When Be(As)[0] (8-fold site) in Be4RbAs3 (space group P4/mmm) (calculated in a cell of 64 atoms) is calculated with HSE06, the theoretical max. energy gap near EF is 0.693 eV and the theoretical occupied-unoccupied gap is 0.000 eV.

We ran r2SCAN+rVV10 on Na(Pb) (site 3 of 5) in SnPb5S2Te4 (space group Pm) (1 out of 10) and found that its theoretical max. energy gap near EF is 0.572 eV and its theoretical occupied-unoccupied gap is 0.000 eV.

When Fe substituting for Cr in BaCrS2 (space group P4/nmm) (1 in 8) is calculated with HSE06, the theoretical max. energy gap near EF is 1.756 eV, the theoretical occupied-unoccupied gap is 1.756 eV, the net spin magnetic moment per cell is 0.000 μB and the largest atomic spin magnetic moment is 3.474 μB.

When Nb(Ta) in TaCu2TlS4 (space group Pm) (1 out of 4) is calculated with HSE06, the theoretical max. energy gap near EF is 2.772 eV and the theoretical occupied-unoccupied gap is 2.772 eV.

We ran HSE06 on CdHg3Zn2Te6 (space group Pm) and found that its theoretical max. energy gap near EF is 0.733 eV and its theoretical occupied-unoccupied gap is 0.733 eV.

We ran HISS on Zn(Hg) (site 1 of 3) in ordered Cd0.625Hg0.375Te (space group Cm) (1 out of 6) and found that its theoretical max. energy gap near EF is 1.157 eV and its theoretical occupied-unoccupied gap is 1.157 eV.

When Li2BiSbTe4 (space group P2/m) is calculated with optB88-vdW, the theoretical max. energy gap near EF is 0.719 eV and the theoretical occupied-unoccupied gap is 0.719 eV.

When Sc(Y)[0] (site 2 of 2) in InSc2Y3N6 (space group P2/m) (calculated in a cell of 24 atoms) is calculated with PBEsol, the theoretical max. energy gap near EF is 0.387 eV and the theoretical occupied-unoccupied gap is 0.387 eV.

We ran TM on Vac(La)[0] in LaCsTe2 (space group R-3m) (calculated in a cell of 28 atoms) and found that its theoretical max. energy gap near EF is 1.585 eV and its theoretical occupied-unoccupied gap is 0.000 eV.

We ran HSE06 on Vac(Zn)[0] (site 6 of 6) in ordered Hg0.25Zn0.75S (space group R3m) (calculated in a cell of 48 atoms) and found that its theoretical max. energy gap near EF is 1.185 eV, its theoretical occupied-unoccupied gap is 0.000 eV and its largest atomic spin magnetic moment is 0.000 μB.

When Vac(B)[0] in MgB2C2 (space group Pnnm) (calculated in a cell of 60 atoms) is calculated with HSE06, the theoretical max. energy gap near EF is 0.833 eV, the theoretical occupied-unoccupied gap is 0.833 eV, the net spin magnetic moment per cell is 1 μB and the largest atomic spin magnetic moment is 0.251 μB.

We ran r2SCAN0+SOC on Cd3Hg2Te5 (space group Cm) and found that its theoretical max. energy gap near EF is 1.343 eV and its theoretical occupied-unoccupied gap is 1.343 eV.

When Al3In4P5Sb2 (space group Cm) is calculated with HSE06, the theoretical max. energy gap near EF is 1.258 eV and the theoretical occupied-unoccupied gap is 1.258 eV.

We ran optB88-vdW on Te(Se) (site 2 of 2) in Cd3SSe2 (space group P31m) (1 out of 12) and found that its theoretical max. energy gap near EF is 0.767 eV and its theoretical occupied-unoccupied gap is 0.767 eV.

When Ag substituting for Sr in SrPb3Te4 (space group Cmmm) (1 in 4) is calculated with HSE06, the theoretical max. energy gap near EF is 1.284 eV and the theoretical occupied-unoccupied gap is 0.000 eV.

When a neutral O interstitial in TlGeVCl6 (space group P312) (27-atom cell) is calculated with r2SCANh (remark: doubtful), the theoretical max. energy gap near EF is 0.960 eV.

We ran HISS on In(Tl) in TlCs2Sb (space group P21/m) (dopant: In, 12.5%) and found that its theoretical max. energy gap near EF is 0.906 eV and its theoretical occupied-unoccupied gap is 0.906 eV.

When Se(i)[0] in ZrAg2Rb2Se2Te2 (space group C2) (calculated in a cell of 36 atoms) is calculated with PBEsol, the theoretical max. energy gap near EF is 1.425 eV and the theoretical occupied-unoccupied gap is 1.425 eV.

We ran HSE06 on P(B)[0] (next to 3 N and 1 P) in B3N2P (space group C222) (calculated in a cell of 24 atoms) and found that its theoretical max. energy gap near EF is 2.321 eV and its theoretical occupied-unoccupied gap is 2.321 eV.

When Vac(Ge)[0] (site 2 of 2) in SrGe2 (space group R-3m) (calculated in a cell of 24 atoms) is calculated with HSE06, the theoretical max. energy gap near EF is 0.219 eV and the theoretical occupied-unoccupied gap is 0.219 eV.

When Sb(Si) in CdCu2SiSe2Te2 (space group C2) (1 out of 5) is calculated with HSE06 (remark: doubtful), the theoretical max. energy gap near EF is 0.461 eV and the net spin magnetic moment per cell is 1 μB.

When N(O) in RuLaBa2O6 (space group R-3) (1 out of 18) is calculated with r2SCAN (remark: not the ground state), the theoretical max. energy gap near EF is 0.379 eV and the theoretical occupied-unoccupied gap is 0.379 eV.

When RuSeTe (space group P21/c) is calculated with HSE06, the theoretical max. energy gap near EF is 1.291 eV and the theoretical occupied-unoccupied gap is 1.291 eV.

When a neutral Nb interstitial in Cs5Nb2S4Br9 (space group Immm) (40-atom cell) is calculated with r2SCAN (remark: doubtful), the theoretical max. energy gap near EF is 0.649 eV.

When Pb(Tl) (site 1 of 2) in BiTl2NaI6 (space group R3) (dopant: Pb, 25%) is calculated with HSE12s, the theoretical max. energy gap near EF is 1.534 eV, the theoretical occupied-unoccupied gap is 0.977 eV, the net spin magnetic moment per cell is 1 μB and the largest atomic spin magnetic moment is 0.359 μB.

We ran r2SCAN+D3(BJ) on an ultrathin sheet of TiS2I2 and found that its theoretical max. energy gap near EF is 1.044 eV and its theoretical occupied-unoccupied gap is 1.044 eV.

Measurements on Ag2GeS3 (Cmc21) find an optical gap of 2.04 eV (extrapolated as for an indirect gap, at an unstated temperature, by diffuse reflectance, on a polycrystalline sample). We ran HSE06 on Rh(Ge) in Ag2GeS3 (space group Cm) (1 out of 6) and found that its theoretical max. energy gap near EF is 0.622 eV and its theoretical occupied-unoccupied gap is 0.000 eV.

We ran HSE06 on ordered Cd0.75Zn0.25S (space group Amm2) and found that its theoretical max. energy gap near EF is 2.228 eV and its theoretical occupied-unoccupied gap is 2.228 eV.

When Vac(Al)[0] (site 2 of 2) in Al2Ga4PAs5 (space group R3) (calculated in a cell of 48 atoms) is calculated with HSE06, the theoretical max. energy gap near EF is 0.909 eV, the theoretical occupied-unoccupied gap is 0.134 eV and the largest atomic spin magnetic moment is 0.297 μB.

When Ni(Fe) in FeRb3O3 (space group C2/m) (1 out of 4) is calculated with PBEsol, the theoretical max. energy gap near EF is 0.490 eV and the theoretical occupied-unoccupied gap is 0.490 eV.

When undoped AlCuS2 (chalcopyrite, I-42d) is measured, the band gap is 3.49 eV (direct). When Bi(Cu) in chalcopyrite AlCuS2 (1 out of 8) is calculated with PBEsol, the theoretical max. energy gap near EF is 0.553 eV and the theoretical occupied-unoccupied gap is 0.553 eV.

Measurements on CdSiAs2 (I-42d) find a band gap of 1.6 eV (chalcopyrite, 298 K). When chalcopyrite CdSiAs2 is calculated with vdW-DF-cx, the theoretical max. energy gap near EF is 0.578 eV and the theoretical occupied-unoccupied gap is 0.578 eV.